GaB2Al3As6 (P31m, trigonal) was studied in PBEsol, where its formation energy from the elements equals -0.13 eV atom⁻¹. YPb2TaO6 (Amm2) was studied in PBE, where its V/N equals 16.2 Å^3/atom. Within r2SCAN, PtPdNi2 (P4mm) is found to have a magnetization M of 0.53 μ_B/atom. Within PBE, Mg4SiGe (R-3m, rhombohedral) is found to have a unit-cell edge length a of 4.517 angstrom, a unit-cell parameter c of 22.10 angstrom, a ρ of 2.524 g/cm3, an average nearest-neighbor distance of 2.759 angstrom, a shortest Ge nearest-neighbour distance of 2.769 angstrom and a maximum first-shell Ge–neighbour separation r_max of 2.773 angstrom. Within PET-OMat-S (machine-learned potential), Sr2Fe2OS2F2 (I4/mmm) is found to have a V/N of 17.1 Å^3/atom. When it is measured, the volume is 16.32 Å³/atom (293 K, diffraction). ScGaSi2O7 (C2, monoclinic) (under an applied pressure of 15 GPa) was studied in B3LYP, where its theoretical electronic band gap equals 6.87 eV. Within PBEsol, ZrWMo2N4 (P-3m1, trigonal) is found to have a unit-cell edge length a of 2.878 angstrom, a unit-cell parameter c of 11.53 angstrom, a ρ of 10.50 g/cm3 and an average nearest-neighbor distance of 2.170 angstrom. monoclinic hafnium oxide (P2_1/c, monoclinic) ((001) biaxial strain, ε = +1%) was studied in PW91, where its m_e* equals 1.47 m0. Within PET-MAD-S 1.6+D3(BJ) (machine-learned potential), KGe3P3 (Pmc2_1, orthorhombic) ((001) biaxial strain, ε = +2.4%) is found to have an energy relative to the unstrained structure of 6.414 meV per atom and a direction-averaged in-plane stress σ_ip (positive for tension) of 1.637 GPa. Within r2SCAN+rVV10, MgLaLuS4 (I4mm, tetragonal) (remark: doubtful: it includes the strain energy of another functional's geometry) is found to have a formation energy from the elements of -1.97 eV atom⁻¹. Within r2SCAN, PbGeP2 (P3m1, trigonal) is found to have a theoretical direct gap E_g,dir of 0.648 eV. Within PBE, Co4Hf4Si7 (I4/mmm, tetragonal) ((001) biaxial strain, ε_∥ = +3%, ε_⊥ = 0) is found to have an average nearest-neighbor distance of 2.529 angstrom, a shortest Si nearest-neighbour distance of 2.413 angstrom and a maximum first-shell Si–neighbour separation r_max of 2.900 angstrom. WMo2ReSe8 (Pmm2) was studied in GFN1-xTB (tight binding) (remark: doubtful: it relaxed to a cell whose proportions differ from the given one's by over 8%; without LO-TO splitting), where its maximum zone-center phonon frequency (no LO-TO splitting) equals 299 cm^-1. TiHfCN (R3m, rhombohedral) was studied in rSCAN (remark: doubtful: it includes the strain energy of another functional's geometry), where its formation energy from the elements equals -1.57 eV atom⁻¹. NbNO (I4_1md, tetragonal) was studied in RPBE, where its orientationally averaged effective hole mass (harmonic average) equals 0.505 m0. A sheet of ZrSnSe4 was studied in r2SCAN (remark: doubtful: it includes the strain energy of another functional's geometry), where its formation energy from the elements equals -0.92 eV atom⁻¹. Within PET-OMAD-S (machine-learned potential), AlInN2 (R3m, rhombohedral) ((0001) biaxial strain, ε = +2%) is found to have a V/N of 13.3 Å^3/atom. NaLaZr2O6 (Pmm2, orthorhombic) was studied in HSE06@PBE, where its theoretical direct gap E_g,dir equals 5.772 eV. ScAl3N4 (Pm-3m) (at 12 GPa) was studied in r2SCAN, where its theoretical direct gap E_g,dir equals 2.501 eV. Within r2SCAN, copper gallium sulfide (CuGaS2) (P3m1, trigonal) ((10-10) biaxial strain, ε = -1%) is found to have a theoretical electronic band gap of 0.00 eV. Experimentally, unstrained CuGaS2 (chalcopyrite, I-42d) has a band gap of 2.49 eV (direct). Within PET-OMat-S (machine-learned potential), HgCd4Te5 (I-4, tetragonal) is found to have an elastic tensor component C44 of 18.33 GPa, a Poisson's ratio (Voigt–Reuss–Hill average) of 0.333, a v_L (polycrystal) of 2.944 km s⁻¹, an aggregate shear-wave velocity V_S of 1.473 km s⁻¹ and a θ_D from the mean sound velocity of 148.3 K. Within PBE, titanium aluminum carbide 312 MAX phase is found to have a formation energy from the elements of -0.82 eV atom⁻¹. Within SevenNet-0 (machine-learned potential), SrPbHf2O6 (Amm2, orthorhombic) is found to have a formation energy from the elements of -3.02 eV atom⁻¹. Within PBEsol, Li3Al2Bi2 (C2/m, monoclinic) ((010) biaxial strain, ε_∥ = +2%, ε_⊥ = 0) is found to have an average nearest-neighbor distance of 2.838 angstrom, a shortest Bi nearest-neighbour distance of 2.806 angstrom and a maximum first-shell Bi–neighbour separation r_max of 3.028 angstrom. Within HSEsol, BST50 (BaSrTi2O6) (P4/mmm, tetragonal) is found to have a theoretical electronic band gap of 3.05 eV. Measurements on Ba0.5Sr0.5TiO3 (alloy, Pm-3m) find an optical gap of 3.05 eV (film, spin-coated at 5500 rpm on Si, annealed at 850 C, Tauc plot from reflectance). Within r2SCAN, Nb4Zr2C3 (C2/m) is found to have a ρ of 7.252 g/cm3, an average nearest-neighbor distance of 2.210 angstrom, a unit-cell edge length a of 16.73 angstrom, a b-axis lattice constant of 3.170 angstrom, a unit-cell parameter c of 5.099 angstrom and a β angle of the conventional unit cell of 91.72 °. TaWS2Se2 (P3m1, trigonal) was studied in PBE+D3(BJ), where its V/N equals 19.3 Å^3/atom. Hf3Ti5Si8 (Pm, monoclinic) was studied in WC, where its V/N equals 15.5 Å^3/atom. Within SevenNet-l3i5 (machine-learned potential), MoFe2Al (Fm-3m, cubic) is found to have an arithmetic mean of the Voigt and Reuss shear moduli of 53.29 GPa, an E_VRH of 148.5 GPa, an elastic tensor component C11 of 272.5 GPa, an elastic tensor component C12 of 212.2 GPa, an elastic tensor component C44 of 78.02 GPa and a Poisson's ratio (Voigt–Reuss–Hill average) of 0.393. Within PBEsol, GaAlPAs (R3m, rhombohedral) (remark: doubtful) is found to have a direction-averaged optical dielectric constant of 10.50 and a long-wavelength refractive index n_∞ averaged over polarisation directions of 3.241. HfZr2TiO8 (Pm) (-2.25% biaxial strain in the (100) plane, other dimensions held) was studied in PBEsol, where its average nearest-neighbor distance equals 2.006 angstrom, its shortest Ti nearest-neighbour distance equals 1.928 angstrom and its maximum first-shell Ti–neighbour separation r_max equals 2.244 angstrom. TaW (Cmmm, orthorhombic) ((001) biaxial strain, ε_∥ = +2.4%, ε_⊥ = 0) was studied in PBEsol (remark: without LO-TO splitting), where its maximum zone-center phonon frequency (no LO-TO splitting) equals 178 cm^-1.